First-principles data

According to PBE, a (11-20)-oriented surface of lithium hexafluorohafnate (Li2HfF6) (P-31m) (10.1 Å film) has a CBM depth below vacuum of 2.83 eV.
At the PBE+D3(BJ) level, a Bi-on-Sn substitution (BiSn) (site 2 of 2) in ordered TiSnS3.5Se0.5 (P3m1) (1 in 6) shows a substitution energy of 1.46 eV.
According to optB88-vdW, an ultrathin sheet of ordered W0.5Mo0.5Te2 (Cm) (2 layers) (remark: doubtful) has a CBM depth below vacuum of 3.11 eV.
According to RPBE, a neutral S interstitial in HfSSe (P3m1) (27-atom cell) has a calculated max. energy gap near EF of 0.788 eV and a calculated ε(lowest unoccupied) − ε(highest occupied) of 0.788 eV.
At the r2SCAN level, the (11-20) surface of HgCd2S2Se (P3m1) (8.5 Å film) shows a CBM depth below vacuum of 4.51 eV.
According to SevenNet-l3i5 (machine-learned potential), a Ti-on-Nb substitution (TiNb) in C1 N2 Nb1 W2 (P3m1) (1 in 4) has a substitution energy of -1.78 eV.
At the PBEsol level, the WC-type tantalum(III) nitride (11-20) surface (7.3 Å film) shows an average nearest-neighbor distance ⟨dNN⟩ of 2.135 Å, a vertical distance between the film's topmost and bottommost nuclei of 5.674 Å and a separation of the closest pair of atoms of 2.050 Å.
According to CHGNet 0.3.0+D3(BJ) (machine-learned potential), ordered KCl0.5Br0.5 (R-3m) has an average volume per atom of 32.9 Å3/atom.
According to SevenNet-0 (machine-learned potential), Co1 Cu3 Ni2 (P3m1) has an elastic constant C44 of 33.22 GPa and a Poisson's ratio (Voigt–Reuss–Hill average) of 0.373.
According to PW91, Ag substituting for Cd in CdIn2Se4 (P-42m) (1 in 4) (remark: doubtful: it includes the strain energy of another functional's geometry) has a substitution energy of 1.87 eV.
According to PET-MAD-S 1.6 (machine-learned potential), a neutral N vacancy (VN) (site 4 of 4) in In1 N7 Sc6 (C2/m) (42-atom cell, from the pure elements) has a formation enthalpy of 4.50 eV.
At the PBE level, ScGa2Al3N6 (C2/m) shows an average volume per atom of 9.4 Å3/atom.
According to PBE0, S2 Sc2 Se1 (I-4m2) has a calculated lowest direct band-gap energy E_dir of 2.078 eV.
At the vdW-DF-cx level, a (100)-oriented surface of titanium monosilicide (TiSi) (Cmmm) (9.1 Å film) shows a work function of 3.64 eV.
At the PBEsol level, the Co2Si-type dinickel germanide (010) surface (3.8 Å film) shows an average nearest-neighbor distance ⟨dNN⟩ of 2.393 Å, a vertical distance between the film's topmost and bottommost nuclei of 2.198 Å and a separation of the closest pair of atoms of 2.356 Å.
As measured, bulk Cs2HfCl6 (Fm-3m) has an optical gap of 5.6 eV (powder, photoluminescence excitation maximum of the intrinsic 375 nm emission). At the HSE06@PBE level, the (110) surface of Cs2HfCl6 (Fm-3m) (10.9 Å film) shows a calculated lowest direct band-gap energy E_dir of 5.676 eV.
At the PBEsol level, a neutral Si-on-Ge antisite (next to 4 Si) in SnSi2CGe2 (P3m1) (24-atom cell) shows an average outward breathing displacement of the defect's nearest neighbours of -0.031 Å and a greatest distance moved by any host atom of 0.043 Å.
According to PBEsol, an Al-on-Zn substitution (AlZn) in As1 K4 P1 Zn1 (R3m) (1 in 4) has a substitution energy of 0.92 eV.
Experimentally, CuGaTe2 (I-42d) has a band gap of 1.2 eV (chalcopyrite, 300 K). According to B3LYP, chalcopyrite copper gallium ditelluride has a calculated max. energy gap near EF of 1.478 eV and a calculated ε(lowest unoccupied) − ε(highest occupied) of 1.478 eV.
At the HSE06@PBE level, a neutral In vacancy (VIn) in ordered In0.5Ga0.5N (P-4m2) (32-atom cell) shows a M_tot per cell of 3 μ_B and a maximum site-projected spin moment of 0.227 μ_B.
According to SCAN, the beta-caesium chloride (110) surface (22.5 Å film) has a CBM depth below vacuum of 0.91 eV.
At the PBEsol level, the C2 Hf1 Si1 (11-20) surface (R3m) (8.2 Å film) shows a CBM depth below vacuum of 3.11 eV.
According to PBE, a (001) film of MoFe2B4 (about 12 Å thick) has a calculated energy band gap of 0.00 eV.
At the PET-MAD-S 1.6 (machine-learned potential) level, the B1 Sc1 Se3 (100) surface (I-4m2) (7.2 Å film) shows a surface energy γ of 0.32 J/m2.
At the LDA level, an ultrathin sheet of S4 Ta1 W1 (Pm) (2 layers) shows a work function of 6.18 eV.
In experiments on Ga1 In1 O3 (β-Ga2O3 type, C2/m), the band gap is 3.3 eV (approximate). According to HSE06, Ga1 In1 O3 (R3) has a calculated energy band gap of 3.29 eV.
According to r²SCAN+rVV10, the MoAlB MAB phase (001) surface (Cmcm) (6.2 Å film) (remark: doubtful: it includes the strain energy of another functional's geometry) has a surface energy γ of 3.19 J/m2.
Experiment gives bulk InS (Pnnm) a smallest direct gap of 2.44 eV (single crystal, 300 K, optical measurements). According to PBE+D3(BJ), an ultrathin sheet of indium(II) sulfide (InS) (R3m) (1 layer) has a calculated lowest direct band-gap energy E_dir of 1.964 eV.
At the RPBE level, ordered Mg0.75Hg0.25Te (P-43m) shows a MgTe–HgTe mixing energy (F-43m endmembers as reference) of 0.563 meV atom⁻¹.
According to LDA, Hf2 S3 Se3 Zr1 (Cm) (remark: doubtful: it includes the strain energy of another functional's geometry) has a formation energy per atom of -1.51 eV/atom.
According to r2SCAN, a (001)-oriented surface of disilver carbonate (Ag2CO3) (P21/m) (14.8 Å film) has an average nearest-neighbor distance ⟨dNN⟩ of 1.578 Å, a vertical distance between the film's topmost and bottommost nuclei of 13.78 Å and a separation of the closest pair of atoms of 1.277 Å.
At the optB86b-vdW level, Sb at a substitutional site (SbSi) in elemental silicon (Si) (1 in 32) (remark: doubtful: it includes the strain energy of another functional's geometry) shows a substitution energy of 1.08 eV.